First-principles data

Q: What does HSE06 give for Lu4In2O9 (space group P-3c1)?
A: The cell volume per atom is 13.4 Å³/atom.

Q: What does r2SCAN give for Y3Rh (space group Pnma, orthorhombic)?
A: The cell volume per atom is 27.3 Å³/atom.

Q: What does r2SCAN+rVV10 give for In3AsTe3 (space group Cm, monoclinic)?
A: The cell volume per atom is 33.5 Å³/atom.

Q: What does r2SCAN give for HfCo7 (space group P4/mmm, tetragonal)?
A: The cell volume per atom is 11.8 Å³/atom.

Q: What does r2SCAN give for erbium borate (space group C2/c, monoclinic)?
A: The cell volume per atom is 10.6 Å³/atom.
When ErBO3 (C2/c) is measured, the volume is 10.79 Å³/atom (293 K, diffraction).

Task: estimate the r2SCAN result for Ba11AlSb3As6 (space group Iba2, orthorhombic).
Answer: cell volume per atom 36.8 Å³/atom

Task: estimate the r2SCAN+rVV10 result for GeCl3 (space group R-3c, rhombohedral).
Answer: cell volume per atom 23.3 Å³/atom

Q: What does r2SCAN give for ordered BeIn0.5Ga1.5SnAs4 (space group P2, monoclinic)?
A: The cell volume per atom is 23.2 Å³/atom.

Q: What does r2SCAN give for ordered Cu3Ta0.5Nb0.5Te4 (space group F-43m, cubic)?
A: The cell volume per atom is 26.5 Å³/atom.

Q: What does r2SCAN+rVV10 give for AgIr2Te4 (space group P-3m1)?
A: The cell volume per atom is 23.4 Å³/atom.

Q: What does r2SCAN+rVV10 give for C15 Laves phase BaPd2?
A: The cell volume per atom is 21.0 Å³/atom.

Q: What does r2SCAN+rVV10 give for In7Ge2P7 (space group R3m, rhombohedral)?
A: The cell volume per atom is 25.2 Å³/atom.

Task: estimate the r2SCAN result for Ga2Al4O9 (space group P63cm).
Answer: cell volume per atom 9.7 Å³/atom

Task: estimate the r2SCAN result for 2H-gold.
Answer: cell volume per atom 17.6 Å³/atom
In the lab, it shows a volume of 17.77 Å³/atom (diffraction).

Task: estimate the r2SCAN+U result for NiAu2O4 (space group I4/mmm, tetragonal).
Answer: cell volume per atom 14.5 Å³/atom

Q: What does r2SCAN give for Cr4CN3 (space group P-6m2, hexagonal)?
A: The cell volume per atom is 8.1 Å³/atom.

Q: What does r2SCAN give for BN (space group P-6m2)?
A: The cell volume per atom is 9.3 Å³/atom.
Measurements on BN (F-43m) find a volume of 5.91 Å³/atom (diffraction).

Task: estimate the r2SCAN result for LiSc2F7 (space group I-4m2, tetragonal).
Answer: cell volume per atom 14.3 Å³/atom

Task: estimate the r2SCAN result for Ta3O5F4 (space group P21, monoclinic).
Answer: cell volume per atom 15.3 Å³/atom

Task: estimate the r2SCAN result for CsHgSbTe3 (space group Pbca).
Answer: cell volume per atom 39.5 Å³/atom

Task: estimate the HSE06 result for Li3CrF6 (space group R3).
Answer: cell volume per atom 9.9 Å³/atom

Task: estimate the r2SCAN result for FeNi3 (space group P63/mmc, hexagonal).
Answer: cell volume per atom 10.8 Å³/atom
Experimentally, FeNi3 (Pm-3m) has a volume of 11.14 Å³/atom (diffraction).

Q: What does r2SCAN give for Si2(CN2)N2 (space group Cmc21, orthorhombic)?
A: The cell volume per atom is 13.2 Å³/atom.

Q: What does r2SCAN+U give for Cs4FeIrO6 (space group C2, monoclinic)?
A: The cell volume per atom is 20.5 Å³/atom.

Q: What does HSE06+D3 give for ordered Hg0.5Zn0.5Se (space group I-42d, tetragonal)?
A: The cell volume per atom is 24.9 Å³/atom.

Task: estimate the r2SCAN+U result for NaCr(SeO3)2 (space group P3, trigonal).
Answer: cell volume per atom 14.7 Å³/atom

Task: estimate the r2SCAN result for CsLaSiO4 (space group P212121, orthorhombic).
Answer: cell volume per atom 16.2 Å³/atom

Task: estimate the vdW-DF-cx result for PdAu3S8 (space group P2/m).
Answer: cell volume per atom 19.3 Å³/atom

Q: What does r2SCAN give for KFeS2 (space group C2/c)?
A: The cell volume per atom is 24.5 Å³/atom.

Q: What does r2SCAN+rVV10 give for NaAsS2 (space group Cc)?
A: The cell volume per atom is 22.9 Å³/atom.
Measurements on NaAsS2 (P21/c) find a volume of 23.13 Å³/atom (diffraction).

Q: What does r2SCAN give for HfNb6Mo5 (space group P-3m1)?
A: The cell volume per atom is 17.1 Å³/atom.

Task: estimate the r2SCAN result for YbBe8As2P4 (space group Immm, orthorhombic).
Answer: cell volume per atom 14.4 Å³/atom